According to MACE-MPA-0 (machine-learned potential), intermetallic BaMgAg2Al (space group I-4m2, No. 119) (remark: without LO-TO splitting) has a highest zone-center phonon of 210 cm⁻¹. At the r2SCAN level, intermetallic V7Ru (space group I4/mmm, No. 139) shows a volume of 13.2 Å³ per atom. According to LDA, calcium indium zinc silicide (CaInZnSi2) (space group I-4m2, No. 119) has a formation energy of -0.15 eV per atom. At the BLYP level, magnesium tin nitride (MgSn3N4) (space group Pm-3m, No. 221) shows a bulk modulus of 130 GPa. According to PBEsol+DMFT, RbMoTeO6 (space group P-31c) has a calculated band gap of 0.00 eV. According to rev-vdW-DF2, LuOBr (lutetium oxide bromide) (space group Pmmn, No. 59) (using the ScOBr cell parameters) has an electron effective mass of 0.87 electron masses. According to PBEsol+DMFT, zirconium hafnium chromium carbide (ZrHfCrC) (space group P-6m2, No. 187) has a calculated band gap of 0.00 eV. According to r2SCAN, Cs6H2ClF3 (space group Cm, No. 8) has a volume of 31.1 Å³ per atom. At the PBEsol level, CsRbCdFeH6 (space group P3m1, No. 156) (using the CsRbMgFeH6 cell parameters) (remark: doubtful) shows an electron effective mass of 1.80 electron masses. At the r2SCAN level, cubic indium digermanate shows a volume of 10.5 Å³ per atom. In the lab, In2Ge2O7 (C2/m) shows a volume of 12.54 Å³/atom (diffraction). According to r2SCAN+rVV10, CdSnSi2O6 (space group R-3, No. 148) has a formation energy of -2.24 eV per atom. At the PBEsol level, Cu2ZnGeSTe3 (space group Cm, No. 8) (under biaxial strain of +2.4% in the (001) plane) shows a density of states within about 0.2 eV of the Fermi level of 0.074 states/eV per atom, an energy relative to the unstrained cell of 5.661 meV/atom and a mean in-plane stress, positive in tension of 1.547 GPa.